DFT results

Within DFT-PBEsol, Ru2RhAl in P4/mmm, no. 123 is found to have a lowest optical phonon at the zone centre (negative if imaginary) of -80.91 cm⁻¹.
Sc5SiSe4S in C2/m, no. 12 (-2% (001) biaxial strain) was studied in DFT (r2SCAN), where its lattice constant a equals 11.85 Å, its lattice constant b equals 5.340 Å, its lattice constant c equals 7.676 Å, its density equals 4.319 g/cm³, its mean distance to the nearest neighbour equals 2.624 Å and its shortest distance from Si to its first shell of neighbours equals 2.631 Å.
Within optB88-vdW, W2Ti2Se3Te5 in P3m1, no. 156 is found to have a density of states within about 0.4 eV of the Fermi level of 0.414 states/eV per atom.
MgGeO3 (magnesium metagermanate) in R3, no. 146 (-3.6% (0001) biaxial strain) was studied in hybrid DFT (HSE06), where its lattice constant a equals 4.796 Å, its lattice constant c equals 27.08 Å, its density equals 5.352 g/cm³, its mean distance to the nearest neighbour equals 1.873 Å, its shortest distance from O to its first shell of neighbours equals 1.832 Å and its longest distance from O to its first shell of neighbours equals 2.108 Å. As measured, unstrained MgGeO3 (ilmenite, R-3) has a density of 4.97 g/cm³.
YSe2 (yttrium diselenide) in Immm, no. 71 was studied in hybrid DFT (HSE06), where its calculated smallest direct gap equals 1.608 eV.
Within DFT-PBEsol, MgSe (magnesium selenide) in I-43m, no. 217 is found to have a volume of 33.0 Å³/atom.
C10H10O2S2 in C2/c, no. 15 (+1.5% (010) biaxial strain) was studied in OFR2, where its calculated smallest direct gap equals 3.679 eV.
Within TM, Hf3NbCN3 in Amm2, no. 38 is found to have a volume of 11.5 Å³/atom.
Within DFT-PBEsol, CeCu3B in Pm-3m, no. 221 (lattice parameters set to CeRh3B values) (remark: doubtful) is found to have a density of states within about 0.2 eV of the Fermi level of 2.071 states/eV per atom and a largest spin moment on one atom of 0.870 μB.
Within HSEsol, ScPt6Cd in P4/mmm is found to have a calculated band gap of 0.00 eV.
Within DFT (r2SCAN), La4Cu4O4SSe3 in P4mm (+1.6% uniaxial strain along [110]) is found to have a mean electron effective mass of 0.55 m_e.
Cu2Ga2SSe3 in P1 was studied in hybrid DFT (HSE06), where its calculated band gap equals 1.53 eV. When CuGaS0.5Se1.5 (alloy, I-42d) is measured, the band gap is 1.87 eV (experimental value quoted from Samanta).
alpha-titanium in P63/mmc, no. 194 (shear strain of +6.75% between the [0001] and [11-20] directions) was studied in hybrid DFT (HSE06), where its calculated band gap equals 0.00 eV. Experiment gives unstrained Ti (P63/mmc) a band gap of 0 eV (a metal, no gap).
Within hybrid DFT (HSE06), Ta2Re in I4/mmm, no. 139 is found to have a formation energy of -0.49 eV/atom.
Within DFT-PBEsol, rutile hafnium oxide (remark: without LO-TO splitting) is found to have a highest zone-center phonon frequency of 799 cm-1. Measurements on HfO2 (P21/c) find a highest zone-centre phonon of 773 cm⁻¹ (Raman scattering).
Within PET-MAD-S 1.6 (machine-learned potential), cristobalite-like germanium diselenide in I-42d, no. 122 is found to have a volume of 28.1 Å³/atom.
ZnCdAs8 in P-1, no. 2 was studied in hybrid DFT (HSE06), where its calculated band gap equals 0.00 eV.
CdGaAlSe3Te in P1 was studied in DFT-PBEsol, where its transverse speed of sound in a polycrystal equals 1.936 km/s and its elastic Debye temperature equals 213.9 K.
Na4CuP2 in R-3m, no. 166 was studied in MACE-MPA-0 (machine-learned potential), where its bulk modulus equals 34 GPa.
Ag2WBr6 in R-3 (-0.75% biaxial strain in the (0001) plane) was studied in r²SCAN+rVV10, where its reflectance at 589 nm equals 20.77 %, its refractive index at 589 nm equals 2.422, its extinction coefficient at 589 nm equals 0.720, its refractive index at 193 nm equals 2.275 and its extinction coefficient at 193 nm equals 0.818.
C8H8N2O2 in C2/c, no. 15 (at a pressure of 3 GPa) was studied in BLYP+D3(BJ) (remark: doubtful), where its hole mass (harmonic mean over directions) equals 2.605 m_e.
Within PBE0, bromoform (CHBr3) in P63, no. 173 (at a pressure of 4 GPa) is found to have a calculated smallest direct gap of 5.570 eV.
ZrMnIr in Imma, no. 74 was studied in DFT (LDA), where its density of states within about 0.2 eV of the Fermi level equals 1.026 states/eV per atom and its largest spin moment on one atom equals 1.838 μB.
MnFe5Al4 in P4/mmm, no. 123 was studied in DFT-PBEsol, where its formation energy equals -0.28 eV/atom.